Computed values

1. tetratin triphosphide (Sn4P3) (R-3m): rev-vdW-DF2 formation energy -0.08 eV/atom
2. ScO2 (C2/m): DD-RSH-CAM calculated bandgap 6.71 eV
3. zinc tungsten nitride ZnWN2 (P6_3/mmc): r²SCAN r2SCAN-BTE phonon thermal conductivity at 300 K, maximised over all directions 22.62 W m⁻¹ K⁻¹
4. Zr5C3As2 (R-3m): r²SCAN net spin moment 0.00 μB/atom
5. Ag2Al2Se3S (C2): HSE06 (remark: with a line 65% as strong at 170 cm⁻¹) position of the strongest Raman peak between 150 and 450 cm⁻¹ (HSE06) 230 cm^-1
6. calcium manganese oxide Ca4MnO5 (I4/m): r²SCAN B_0 123 GPa
7. Fe11Co5 intermetallic (P4/mmm): r²SCAN+DMFT at 600 K with a fixed double counting relative resistivity variation (assumed scattering rate 1/τ → 0.1/τ) 10 %, S²σ (paramagnetic, DMFT, T = 600 K) 0.0 μW/(cm K²), electronic contribution to the thermal conductivity of the paramagnetic phase at 600 K (DMFT) 19.9 W m⁻¹ K⁻¹
8. strontium zinc oxide Sr2ZnO3 (C2/c): r²SCAN density 5.30 g cm⁻³, energy relative to the most stable decomposition products 10 meV per atom, crystal binding energy relative to isolated atoms 4.79 eV/atom
9. silver gallium aluminum telluride Ag2GaAlTe4 (I-4), temperature: 300: Boltzmann equation in the hybrid HSE06 direction-averaged lattice thermal conductivity κ_lat at 300 K from the HSE06 phonon BTE 2.00 W m⁻¹ K⁻¹, lattice thermal conductivity along the least conductive direction at 300 K (BTE, HSE06) 1.95 W m⁻¹ K⁻¹, HSE06 Boltzmann-transport lattice thermal conductivity anisotropy (highest/lowest direction) at 300 K 1.04, mean ratio of phonon linewidth to phonon frequency at 300 K from the Boltzmann equation with HSE06 force constants 2.36 %
10. CdZn4Se5 (I-4): r²SCAN+rVV10 B_0 65 GPa
11. CdBeS2 (Pna21): r²SCANh, of the electrons alone, at long wavelengths n_max − n_min 0.055, refractive index n 2.267
12. zirconium tin telluride ZrSnTe (P4/nmm): r²SCAN+rVV10 B_0 92 GPa
13. Ca3Ga4O9 (Cmm2): DD-RSH-CAM with spin-orbit coupling calculated bandgap 6.26 eV
14. TbSF (P4/nmm): r²SCAN r2SCAN-BTE phonon thermal conductivity at 300 K, maximised over all directions 5.65 W m⁻¹ K⁻¹
15. Zr2Ga3 intermetallic (Fdd2): r²SCAN+rVV10 density 7.32 g cm⁻³, energy relative to the most stable decomposition products -3 meV per atom, crystal binding energy relative to isolated atoms 4.92 eV/atom, D(E_F) 0.46 per eV per atom
16. Tm3MgIr4 intermetallic (R-3m): r²SCAN density 15.07 g cm⁻³, energy relative to the most stable decomposition products 36 meV per atom, D(E_F) 0.35 per eV per atom
17. 15R-zinc monosulfide: HSE06+D3 average volume per atom 19.2 Å³/atom; vs measured: volume 19.85 Å³/atom (15-layer polytype, diffraction)
18. cesium magnesium scandium sulfide CsMgScS3 (Cmcm): G₀W₀@r²SCAN (with r²SCAN's spin-orbit coupling added) calculated E_g^dir (G0W0+SOC) 4.39 eV, calculated G₀W₀+SOC gap difference E_g(direct) − E_g(fundamental) 0.27 eV
19. yttrium bismuth oxide YBiO4 (P2/c): r²SCAN B_0 134 GPa
20. Ga5As3Te3 (Pmm2): r²SCAN density 5.43 g cm⁻³, energy relative to the most stable decomposition products 19 meV per atom, crystal binding energy relative to isolated atoms 3.10 eV/atom
21. yttrium indium oxide Y5In2O2 (Imma): isotropic Eliashberg theory in r²SCAN superconducting critical temperature T_c (isotropic Migdal–Eliashberg, r2SCAN, with any spin–orbit coupling correction) 0.0 K
22. SrCaSn intermetallic (Pnma): r²SCAN+rVV10 density 3.96 g cm⁻³, energy relative to the most stable decomposition products -36 meV per atom, crystal binding energy relative to isolated atoms 3.36 eV/atom
23. Fe8N (I4/mmm): Meep, on r²SCAN polarization extinction ratio (PER) of the wire grid at 248 nm 23.0 dB, transmission of the wire grid at 248 nm 47 %
24. Na2SeO4 (P21/c): r²SCAN+rVV10 average volume per atom 11.7 Å³/atom; vs measured: Na2SeO4 (Fddd): volume 13.94 Å³/atom (diffraction)